Calculated properties

[GW (G₀W₀@HSE06)] InAl7N5AsP2 [Pm], under uniaxial strain of +1% in the [010] direction: theoretical minimum direct band gap = 1.081 eV
[DD-r2SCANH] Au2S [Pn-3m], +0.8% uniaxial strain along [111]: theoretical band-gap energy = 3.3 eV
[PBEsol] MgTaCu2 [Fm-3m]: single-crystal elastic constant C44 = 94.88 GPa, Hill-averaged Poisson ratio = 0.304, aggregate compressional wave velocity VP = 4.899 km/s, isotropic aggregate VS = 2.600 km/s, θD from elastic constants = 355.0 K
[AM05] ZrTi3Zn2N2 [Pm] (remark: doubtful: it includes the strain energy of another functional's geometry): ΔE_mix vs. R-3m Ti2ZnN and R-3m Zr2ZnN = 18.35 meV per atom
[DD-r2SCANH] B3N2P [I-4m2], -0.75% biaxial strain parallel to (110): theoretical band-gap energy = 2.3 eV
[HSE06] rock salt indium(III) arsenide: average volume per atom = 23 Å³ per atom [measured: InAs (F-43m): volume 27.79 Å³/atom (diffraction)]
[r2SCAN] zinc aluminate spinel: orientation-averaged phonon thermal conductivity at 300 K = 30.16 W/(m·K), Tr(κL)/3 at 300 K with zero isotopic mass variance = 31.03 W/(m·K) [measured: thermal conductivity 27.3 W/(m K) (ceramic, 97.0% dense, xenon flash)]
[rVV10] NaSnBr3 [Cmc21], +1% biaxial strain in the (010) plane (remark: without LO-TO splitting): maximum zone-center phonon frequency (no LO-TO splitting) = 177 cm-1
[LDA] Hf3VC4 [Pm-3m]: formation energy from the elements = -0.8 eV per atom
[PBEsol+D3(BJ)] CsLiCu2Br4 [I222]: electron effective mass m* = 0.51 m₀
[r2SCAN] AgPSe [Pnma]: mean density of states in a window of roughly ±0.4 eV centred on EF = 0.117 states/eV per atom
[HSE06] Al2S2Te [I4_1md]: theoretical band-gap energy = 3.6 eV
[optB88-vdW] Ga2C [P63/mmc]: formation energy from the elements = 0.5 eV per atom
[PBEsol+DMFT] RuPtO4 [Cmmm], +1.2% biaxial strain parallel to (001): maximum long-time d-shell magnetic moment in the paramagnetic phase = 1.370 μ_B, largest unscreened (instantaneous) d-shell local moment = 1.903 μ_B
[HSE06] Mg2Sb2S4BrCl [Cm]: formation energy from the elements = -1.0 eV per atom
[r2SCAN] Ba2V2Se2OF2 [I4/mmm], under uniaxial strain of -1.5% in the [100] direction (remark: not the ground state): largest atomic spin magnetic moment = 2.358 μ_B, strain energy Es = 1.748 meV per atom, uniaxial stress (tension positive) = -1.929 GPa